DFT results

1. Rh10SnGe5 in Pm: DFT (r2SCAN) lattice constant a 5.537 Å, lattice constant b 3.995 Å, lattice constant c 10.44 Å, density 10.88 g/cm³, mean distance to the nearest neighbour 2.459 Å, β of the conventional cell 92.94 °
2. magnesium aluminum oxide (MgAl2O4) in Cmcm, No. 63: DFT-PBEsol lattice constant a 2.782 Å, lattice constant b 9.192 Å, lattice constant c 9.382 Å, density 3.938 g/cm³, mean distance to the nearest neighbour 1.904 Å; vs measured: a = 2.798, b = 9.253, c = 9.446 Å (single crystal, single-crystal X-ray diffraction, on the paper's own axes); MgAl2O4 (Fd-3m): density = 3.57 g/cm³
3. Fe3Pd2Ni in Imma, No. 74, (001) in-plane biaxial strain of +1.6%: DFT-PBEsol lattice constant a 3.713 Å, lattice constant b 7.479 Å, lattice constant c 10.87 Å, density 9.664 g/cm³, mean distance to the nearest neighbour 2.529 Å, shortest distance from Fe to its first shell of neighbours 2.484 Å
4. KAgHgS2 in C2/m, No. 12, (010) in-plane biaxial strain of +1.5%: hybrid DFT (HSE06) lattice constant a 16.07 Å, lattice constant b 4.154 Å, lattice constant c 9.014 Å, density 4.765 g/cm³, mean distance to the nearest neighbour 2.622 Å, shortest distance from Hg to its first shell of neighbours 2.432 Å